Calculated properties

compound, space group, case, functional, remark, result, measured
Ba3Y2O5F2, "I4/mmm, #139", using the Ba3In2O5F2 cell parameters, PBE0, -, theoretical min. direct gap 5.465 eV, -
Sc2InGaO6, "R3, #146", "R3-type order, 100% pairs of dissimilar atoms", PW91, -, theoretical energy gap 3.05 eV, -
HfWTi3C5, "R3m, #160", "-1.5% (0001) biaxial strain, out-of-plane dimension fixed", DFT-PBE, -, mean nearest-neighbour (NN) spacing 2.169 Å; shortest center-to-vertex distance in the C coordination polyhedron 2.154 Å; distance from carbon to the furthest atom in its first coordination sphere 2.269 Å, -
Fe2Co2PtNi, "P4mm, #99", "+3.6% (001) biaxial strain, out-of-plane dimension fixed", DFT-PBE, -, largest atomic spin magnetic moment 2.884 Bohr magnetons; average in-plane stress (σ_xx + σ_yy)/2 (tensile > 0) 12.46 GPa, -
thiospinel copper thiochromite, -, initially I41/amd, DFT-PBE, -, enthalpy of formation -0.66 eV per atom, -
rutile titanium dioxide, -, [100]–[001] shear strain: +2.25%, DFT-PBEsol, doubtful, CBM effective mass 0.82 m0, "unstrained TiO2 (anatase, I41/amd): electron mass 1 m_e (single crystal)"
Sc2BiSbSe4Te2, -, "freestanding sheet, under an in-plane biaxial strain of -2%", DFT-PBEsol, doubtful, VBM depth below vacuum 4.41 eV, -
In2Al2AsSb3, "Pmm2, #25", ε_biax = +1.6% in the (100) plane, DFT-PBE, without LO-TO splitting, ω_max(Γ) 312 cm-1, -
ordered Ge2.5Si0.5N4, "Pm, #6", ε_biax = +1% in the (100) plane, DFT-PBEsol, -, distance from nitrogen to the furthest atom in its first coordination sphere 1.880 Å; (100) out-of-plane strain -0.841 %, -
copper indium telluride, "C2/m, #12", -, optB88-vdW, -, DOS within ~0.2 eV of E_F 0.670 states/eV per atom; mean magnitude of the group velocity on the Fermi surface 5.654 10⁵ m/s, -
WTiS2Te2, "P-6m2, #187", under an applied pressure of 6 GPa, DFT-PBE, -, DOS within ~0.2 eV of E_F 0.470 states/eV per atom; spin polarization near the Fermi level 26.45 %; largest atomic spin magnetic moment 0.419 Bohr magnetons, -
AlAgSTe, "Pmm2, #25", -, DFT-PBEsol, without LO-TO splitting, ω_max(Γ) 331 cm-1, -
Ti3W3Ir2, "Pmm2, #25", ε_biax = +2.4% in the (001) plane, DFT-PBEsol, -, V/N 15.7 A^3/atom, -
In4NPAs2, "P-42m, #111", under an applied pressure of 2 GPa, GFN1-xTB (tight binding), -, V/N 23.7 A^3/atom, -
Ba2BiTaO6, "Fm-3m, #225", -, MACE-MPA-0 (machine-learned potential), -, enthalpy of formation -2.68 eV per atom, -
ordered Hf0.25Zr0.75C, "P4/mmm, #123", ε_biax = +0.5% in the (001) plane, DFT-PBE, -, DOS within ~0.2 eV of E_F 0.146 states/eV per atom, -
ordered Zr0.5Ti0.5Ge, "Amm2, #38", -, PET-MAD-S 1.6 (machine-learned potential), -, V/N 17.5 A^3/atom, -
Ce2CdSnO6, "R3, #146", -, r2SCANh, -, theoretical energy gap 1.46 eV, -
w-indium nitride, -, -, PBE+SOC, -, theoretical energy gap 0.00 eV, band gap 0.7 eV (photoluminescence)
VMoS5, I4mm, at 2 GPa, DFT-PBE, -, relative volume change -3.582 %, -
rutile tin dioxide, -, ε_biax = +0.8% in the (001) plane, DFT-r2SCAN, -, directionally averaged hole effective mass (harmonic mean) 1.438 m0; strain energy 1.528 meV/atom; average in-plane stress (σ_xx + σ_yy)/2 (tensile > 0) 2.508 GPa, -
Li4SbNbO6, C2, -, DFT-PBE, doubtful, directionally averaged hole effective mass (harmonic mean) 1.674 m0, -
alpha2-trititanium aluminide, -, [0001]–[1-100] shear strain: +1.2%, DFT-r2SCAN, -, mean nearest-neighbour (NN) spacing 2.807 Å; shortest center-to-vertex distance in the Ti coordination polyhedron 2.804 Å; distance from titanium to the furthest atom in its first coordination sphere 2.943 Å, -
O3-NaScO2, "R-3m, #166", uniaxial [0001] strain of +1.2%, DFT-PBE, -, average Poisson strain -0.123 %, -
HfTaC2, "P-4m2, #115", ε_biax = +2% in the (100) plane, r2SCAN+rVV10, -, DOS within ~0.2 eV of E_F 0.311 states/eV per atom; mean magnitude of the group velocity on the Fermi surface 6.268 10⁵ m/s; strain energy 12.59 meV/atom; average in-plane stress (σ_xx + σ_yy)/2 (tensile > 0) 6.917 GPa, -
germanium diselenide, "I-42d, #122", uniaxial [001] strain of +1.5%, r2SCAN+D3(BJ), -, theoretical energy gap 1.88 eV, "unstrained GeSe2 (amorphous): optical gap 2.18 eV (298 K, Tauc gap)"
Ba2ZrTiO6, "Fm-3m, #225", -, DFT-PBE, doubtful, directionally averaged hole effective mass (harmonic mean) 1.246 m0, -
Hg2SSe, P3m1, -0.75% biaxial strain in the (0001) plane, Stillinger-Weber (force field), without LO-TO splitting, ω_max(Γ) 341 cm-1, -
Sc2YN3, "I4/mmm, #139", ε_biax = +0.8% in the (001) plane, DFT-PBEsol, -, a-axis lattice constant 3.300 Å; c-axis lattice parameter 13.74 Å; theoretical density 4.902 g/cm^3; mean nearest-neighbour (NN) spacing 2.215 Å; shortest center-to-vertex distance in the Y coordination polyhedron 2.333 Å; distance from yttrium to the furthest atom in its first coordination sphere 2.368 Å, -
monoclinic Nb6C5, C2/m, -2.4% uniaxial strain along [100], DFT-PBE, -, distance from carbon to the furthest atom in its first coordination sphere 2.278 Å; average Poisson strain 0.595 %, -
Sc4InAlN6, "C2/m, #12", uniaxial [001] strain of -1%, DFT-PBE, -, V/N 11.2 A^3/atom, -
ordered Si0.5Ge0.2Sn0.3, "R3m, #160", -, GFN1-xTB (tight binding), without LO-TO splitting, ω_max(Γ) 399 cm-1, -